RuPtGe2Si2 [R-3m] / r2SCAN+rVV10 / calculated bandgap energy 0.00 eV
Ta2TiSiC4 [P3m1], -1% (10-10) biaxial strain / HSE06 hybrid DFT / calculated bandgap energy 0.00 eV
calcium titanate (CaTiO3) [P4/mbm] / HSE06 hybrid DFT / calculated bandgap energy 3.42 eV [observed: CaTiO3 (orthorhombic, Pnma): band gap = 3.6 eV]
FeSeO4 [Cmcm] / PBEsol+SOC (remark: not the ground state) / calculated bandgap energy 0.00 eV
Rh4Ru [R-3m], at the lattice parameters of Rh4Ni / DFT (PBEsol) / calculated bandgap energy 0.00 eV
Mg2Hf2Pt4SbAs3 [C2], -2.4% biaxial (001) strain at constant perpendicular cell length / revM06 (remark: doubtful) / calculated bandgap energy 0.93 eV
CO2 [P42/mnm], started as P42/mnm / HSE06+D3 / calculated bandgap energy 8.33 eV
silver thiogallate (AgGaS2) [P3m1], -1.5% [11-20] uniaxial strain / DFT (PBEsol) / calculated bandgap energy 0.68 eV [observed: unstrained AgGaS2 (I-42d): band gap = 2.58 eV]
MgWMn2B4 [Pmmm], on the lattice of MgCrMn2B4 / WC / calculated bandgap energy 0.00 eV
Zr4PbCdC2 [P-6m2] / HSE06 hybrid DFT / calculated bandgap energy 0.00 eV
L10 CoPt [P4/mmm] / HSE03 / calculated bandgap energy 0.00 eV [observed: CoPt (phase not stated): band gap = 0 eV (metallic, no gap)]
wurtzite zinc sulphide [P63mc] / HSE06 hybrid DFT / calculated bandgap energy 3.40 eV [observed: band gap = 3.91 eV (2H, 2 K, gap at Gamma)]
Be3Hg3SeTe5 [P3m1], +2% [0001] uniaxial strain / HSE06 hybrid DFT / calculated bandgap energy 0.22 eV
HfCoNi4 [F-43m], at the lattice parameters of HfPtNi4 / DFT (PBEsol) / calculated bandgap energy 0.00 eV
In5AlAs4Sb2 [Pmm2], under +5.4% shear between [010] and [100] / HSE06 hybrid DFT / calculated bandgap energy 0.18 eV
IrAg7 [Fm-3m] / r2SCAN+rVV10 / calculated bandgap energy 0.00 eV
RbKHgSb [P-6m2] / LAK / calculated bandgap energy 0.00 eV
Sn3Pb3STe5 [Cm], -2.4% biaxial (001) strain at constant perpendicular cell length / DFT (PBEsol) / calculated bandgap energy 0.00 eV
CsRbLi2Br4 [Imm2], +2.4% shear strain between [100] and [010] / DD-PBE0 / calculated bandgap energy 6.94 eV
La3AlO6 [R-3], at 9 GPa / mBJ / calculated bandgap energy 4.27 eV
MgGa2SnO6 [P-3m1] / evGW0@r2SCAN / calculated bandgap energy 3.08 eV
CrSnO2 [P63/mmc], uudd state / HSE06 hybrid DFT / calculated bandgap energy 0.00 eV
α-magnesium sesquicarbide / r2SCAN+rVV10 / calculated bandgap energy 1.93 eV
Ca4BiTe2Br [P2] / HSE06 hybrid DFT / calculated bandgap energy 1.67 eV
La2In2O4I3Br [I4mm] / evGW0@PBEsol / calculated bandgap energy 1.68 eV
CCl3F3Si [C2/m], uniaxial ε_[100] = +2.4%, ε⊥ = 0 / HSE06+D3 / calculated bandgap energy 7.87 eV
CaMg3Ti4N8 [P1] / HSE06 hybrid DFT / calculated bandgap energy 3.57 eV
Ge4S3Te [C2/m] / HSE06 hybrid DFT / calculated bandgap energy 0.48 eV
Ba2Pt2Au2BiAsP2 [P4mm] / SOGGA11 / calculated bandgap energy 0.00 eV
Mg3Sn4GeO8 [Pm], at 6 GPa / HSE06 hybrid DFT / calculated bandgap energy 0.98 eV
Ag8In3Sb [R3m] / SG4 / calculated bandgap energy 0.00 eV
Sn3PtSSe7 [Cm] / r2SCANh / calculated bandgap energy 1.25 eV